DFT results

When CoFe (ordered CsCl type, Pm-3m) is measured, the saturation moment per atom is 2.5 μB (298 K, atomically ordered, approximate value).
Q: What does LDA give for orthorhombic CoFe intermetallic (Cmmm, #65)?
A: The magnetic moment per atom is 2.2 μB per atom.

Q: What does PBEsol give for the (001) surface of Fe2CoO3 (I4/mmm) (19.0 Å film) (remark: doubtful)?
A: The magnetic moment per atom is 1.8 μB per atom.

When Mo0.5W0.5Se2 (monolayer, P63/mmc) is measured, the optical gap is 1.65 eV (monolayer, 12 K, photoluminescence).
Q: What does HSEsol give for a neutral vacancy on the Se sublattice (next to 3 Mo) in hexagonal molybdenum tungsten selenide MoWSe₄ (P6̄m2, #187) (24-site supercell)?
A: The computed largest energy gap near the Fermi level is 0.646 eV and the computed ε(lowest unoccupied) − ε(highest occupied) is 0.646 eV.

Task: estimate the PBE+D3(BJ) result for a sheet of TiSSe (P63mc) (1 layer).
Answer: computed band-gap energy 0.0 eV

Q: What does r²SCAN give for tetragonal lanthanum iron silicide LaFeSi (P4/nmm, #129) (remark: doubtful: it includes the strain energy of another functional's geometry)?
A: The formation enthalpy is -0.4 eV/atom.

Task: estimate the PBE+D3(BJ) result for monoclinic Se₂S (C2, #5).
Answer: cell parameter a 6.900 angstrom, b 4.238 angstrom, c 4.902 angstrom, ρ_calc 4.404 g/cm^3, average nearest-neighbour interatomic distance 2.270 angstrom and mean nearest-neighbour (NN) distance of selenium for a coordination number of 2 2.351 angstrom

Task: estimate the revTPSS result for an O substitutional on N (site 1 of 2) in beta-Si₃N₄ (1/16 substitution) (remark: doubtful: it includes the strain energy of another functional's geometry).
Answer: substitution energy 1.2 eV

As measured, the (110) surface of InP (F-43m) has a surface energy of 0.86 J/m² ((110) face, fracture surface energy).
Q: What does SevenNet-l3i5 (machine-learned potential) give for the (110) surface of zinc-blende InP (F-43m) (4.2 Å film)?
A: The E_surf is 0.5 J m-2.

Task: estimate the PBE+D3(BJ) result for an As substitutional on Se (site 4 of 5) in trigonal Hf₃SSe₅ (P3m1, #156) (dopant: As, 5%).
Answer: cell parameter a 3.697 angstrom, c 17.90 angstrom, average distance from the impurity site to the 3 nearest atoms 2.650 angstrom and volumetric strain based on volume per atom -0.857 %

Q: What does r²SCAN give for the (112̄0) face of trigonal InGaAsSb (P3m1, #156) (slab thickness = 8.6 Å) (remark: doubtful: it includes the strain energy of another functional's geometry)?
A: The E_surf is 0.3 J m-2.

Task: estimate the PBE result for a neutral Ge-on-Si antisite in Si4GeC3 (P-43m) (32-atom cell, from the pure elements) (remark: doubtful: it includes the strain energy of another functional's geometry).
Answer: formation enthalpy 0.9 eV

Task: estimate the PBE result for trigonal Si₂GeSn (P3m1, #156) (remark: doubtful: the average over energy may be far from the value at the Fermi level itself, and can even change the other way).
Answer: electronic density of states near the Fermi level (within about 0.4 eV) 0.135 states/eV per atom

Task: estimate the PET-MAD-S 1.6 (machine-learned potential) result for a neutral Cu interstitial in α-Sn (Fd-3m) (32-atom cell, from the pure elements).
Answer: formation enthalpy 1.2 eV

Task: estimate the PET-OMat-S (machine-learned potential) result for an As substitutional on Ge in trigonal GeSi₃ (P3m1, #156) (-1.5% biaxial strain in the (0001) plane, 1/9 doping).
Answer: substitution energy 0.2 eV

Q: What does r²SCAN give for a Mo substitutional on Nb in orthorhombic aluminum niobium oxide AlNbO₄ (Cmmm, #65) (+2% biaxial strain in the (001) plane ({001} in the parent tetragonal cell), 1/4 doping)?
A: The computed ε(lowest unoccupied) − ε(highest occupied) is 0.757 eV.

Task: estimate the PBE result for tetragonal zirconium nitride Zr₃N₄ (I4₁/amd, #141).
Answer: cell parameter a 6.478 angstrom and c 9.161 angstrom

Q: What does MACE-MPA-0 (machine-learned potential) give for monoclinic Zr₂Si₂SO₇ (Cm, #8)?
A: The average volume per atom is 13 Å³ per atom.

Q: What does MACE-MPA-0 (machine-learned potential) give for the (112̄0) face of rhombohedral copper chromium sulfide CuCrS₂ (R3m, #160) (slab thickness = 5.2 Å)?
A: The E_surf is 0.5 J m-2.

Q: What does PBE give for the (11-20) surface of wurtzite InN (P63mc) (5.3 Å film) (remark: doubtful: it includes the strain energy of another functional's geometry)?
A: The E_surf is 1.3 J m-2.

Q: What does SevenNet-l3i5 (machine-learned potential) give for monoclinic GeSiO₄ (P2₁/c, #14)?
A: The formation enthalpy is -2.1 eV/atom.

Task: estimate the PET-OMat-S (machine-learned potential) result for cubic K₃TeH (Pm3̄m, #221).
Answer: average volume per atom 31 Å³ per atom

Q: What does HSE06+D3(BJ) give for the (112̄0) face of trigonal Al₂NP (P3m1, #156) (slab thickness = 6.9 Å)?
A: The computed band-gap energy is 2.4 eV.

Task: estimate the r²SCAN result for Sn3Si (P-4m2).
Answer: average volume per atom 31 Å³ per atom

Task: estimate the PBEsol result for the (112̄0) face of trigonal Ge₃SSeTe (P3m1, #156) (slab thickness = 7.9 Å).
Answer: ionization energy 4.8 eV